First-principles data

DFT-PBEsol predicts that V2Hf3C2N3 in R3m has a density of 11.09 g/cm³, a mean distance to the nearest neighbour of 2.169 Å, a lattice constant a of 3.130 Å, a lattice constant c of 37.24 Å and a mean distance from the V site to its 6 nearest neighbours of 2.141 Å. N12 predicts that Ni4La2Mg3Ca in C222 has a density of states within about 0.2 eV of the Fermi level of 0.666 states/eV per atom. DFT (r2SCAN) gives BeHg3S4 in P-43m (+1.2% biaxial strain in the (001) plane) a theoretical smallest direct gap of 0.852 eV. SCAN+rVV10 gives NiPtTi2Si2 in R3m a mean electron effective mass of 2.89 electron masses. B3LYP predicts that ScAgS2 in P3m1 has an elastic constant C33 of 112.0 GPa, an elastic constant C44 of 16.87 GPa, a Poisson's ratio (Hill average) of 0.326, a longitudinal speed of sound in a polycrystal of 4.878 km/s, a transverse speed of sound in a polycrystal of 2.481 km/s and an elastic Debye temperature of 295.4 K. vdW-DF2 predicts that Ba2Sr2SnS5 in P1 (P1 order with 50% unlike pairs) (remark: doubtful: it includes the strain energy of another functional's geometry) has an energy relative to the Cm order of -6.973 meV/atom. DFT (r2SCAN) predicts that SnCdCs2TeSe3 in Cm has a hole mass (harmonic mean over directions) of 0.660 m_e. rev-vdW-DF2 predicts that rhombohedral S in R-3 (at 2 GPa) has a volume of 20.4 Å³ per atom. As measured, S (R-3) at ambient pressure has a volume of 24.10 Å³/atom (diffraction).